{"formula": "KZnP", "sg": "P-6m2", "xc": "DFT-r2SCAN", "bulk modulus [GPa]": 41}
{"formula": "In2Ga4TeS3Se2", "sg": "Cm", "xc": "DFT (LDA)", "computed band gap [eV]": 1.05}
{"formula": "Sr5PbTe6", "sg": "P-31m", "xc": "DFT-r2SCAN", "volume [Å³ per atom]": 37.8}
{"formula": "TiSn2S3Se3", "sg": "R3", "xc": "r2SCAN+rVV10", "computed band gap [eV]": 0.27}
{"formula": "delafossite RhPdO2", "xc": "DFT-HSE06", "computed band gap [eV]": 0.00, "experimental value": "band gap = 0 eV (metallic, no gap)"}
{"formula": "Pb4SnSe2Te3", "sg": "Imm2", "case": "+4.5% biaxial strain in the (010) plane", "xc": "DFT-PBEsol", "electron effective mass [electron masses]": 0.14}
{"formula": "tetragonal Ru2Si3", "xc": "DFT-r2SCAN", "density [g/cm³]": 6.913, "mean distance to the nearest neighbour [Å]": 2.328, "lattice constant a [Å]": 5.572, "lattice constant c [Å]": 8.864, "mean distance from the Ru site to its first shell of neighbours [Å]": 2.500, "experimental value": "density = 6.93 g/cm³ (tetragonal, X-ray density), a = 5.52 Å (tetragonal)"}
{"formula": "Pb4H6Cl10Si4", "sg": "P-1", "case": "at 1.5 GPa", "xc": "HSE06+D3", "longest distance from Pb to its first shell of neighbours [Å]": 1.760, "change in volume [%]": -17.19}
{"formula": "TaSiC2", "sg": "P3m1", "xc": "PET-MAD-S 1.6 (machine-learned potential)", "volume [Å³ per atom]": 12.3}
{"formula": "ordered TiP0.25Sb0.625As0.125", "sg": "Fmm2", "xc": "DFT-r2SCAN", "remark": "doubtful: it includes the strain energy of another functional's geometry", "formation energy [eV per atom]": -0.73}
{"formula": "Pd5Bi", "sg": "Cmme", "xc": "DFT-PBEsol", "density of states within about 0.4 eV of the Fermi level [states/eV per atom]": 0.795, "shear modulus (Hill average) [GPa]": 41.42, "Young's modulus (Hill average) [GPa]": 114.8, "Poisson's ratio (Hill average)": 0.385, "longitudinal speed of sound in a polycrystal [km/s]": 4.158, "transverse speed of sound in a polycrystal [km/s]": 1.797}
{"formula": "WN", "sg": "P63mc", "case": "+1.6% biaxial strain in the (0001) plane", "xc": "DFT-r2SCAN", "remark": "doubtful", "energy relative to the unstrained cell [meV/atom]": 9.656}
{"formula": "Ca3MgZn2N2As2", "sg": "Pm", "xc": "DFT-r2SCAN", "formation energy [eV per atom]": -0.91}
{"formula": "LaFeSi3", "sg": "I4mm", "xc": "MACE-MPA-0 (machine-learned potential)", "shear modulus (Hill average) [GPa]": 66.40, "Young's modulus (Hill average) [GPa]": 171.2, "elastic constant C11 [GPa]": 216.6, "elastic constant C12 [GPa]": 73.48, "elastic constant C13 [GPa]": 100.2, "elastic constant C33 [GPa]": 244.7}
{"formula": "Mn3P4", "sg": "Immm", "xc": "DFT-PBEsol", "volume [Å³ per atom]": 12.4}
{"formula": "Ca3PdGa3Ge2", "sg": "P-62m", "case": "+3% biaxial strain in the (0001) plane, other dimensions held", "xc": "DFT-r2SCAN", "mean distance to the nearest neighbour [Å]": 2.851, "shortest distance from Ca to its first shell of neighbours [Å]": 3.012, "longest distance from Ca to its first shell of neighbours [Å]": 3.723}
{"formula": "CaCuO2", "sg": "P21/m", "xc": "PBEsol+DMFT", "computed band gap [eV]": 2.19, "experimental value": "CaCuO2 (P4/mmm): band gap = 1.5 eV"}
{"formula": "EuNi2Sb2", "sg": "I4/mmm", "xc": "DFT (LDA)", "magnetic moment [μB per atom]": 1.37}
{"formula": "chalcopyrite AgInS2", "case": "+2.25% biaxial strain in the (001) plane, other dimensions held", "xc": "DFT-HSE06", "computed smallest direct gap [eV]": 1.515, "experimental value": "unstrained AgInS2 (chalcopyrite, I-42d): band gap = 1.9 eV"}
{"formula": "C6Al2Cl10N2S4", "sg": "P-1", "case": "at 3 GPa", "xc": "r2SCAN+D3(BJ)", "remark": "doubtful", "electron effective mass [electron masses]": 2.27}
{"formula": "Be4MgTe5", "sg": "I-4m2", "xc": "DFT-PBEsol", "remark": "doubtful", "electron effective mass [electron masses]": 0.36}
{"formula": "Pb2CdSeTe2", "sg": "I4/mmm", "xc": "PET-OMat-S (machine-learned potential)", "remark": "without LO-TO splitting", "highest zone-center phonon [cm⁻¹]": 156}
{"formula": "TiMo3S2Se6", "sg": "P3m1", "xc": "r2SCAN+rVV10", "formation energy [eV per atom]": -0.91}
{"formula": "Fe2Mn3Pt2Ni", "sg": "Pmm2", "case": "+1.5% biaxial strain in the (001) plane", "xc": "DFT-PBEsol", "density of states within about 0.2 eV of the Fermi level [states/eV per atom]": 1.058, "spin polarisation near the Fermi level [%]": 17.31, "largest spin moment on one atom [μB]": 2.833, "energy relative to the unstrained cell [meV/atom]": 2.640, "mean in-plane stress, positive in tension [GPa]": 2.451}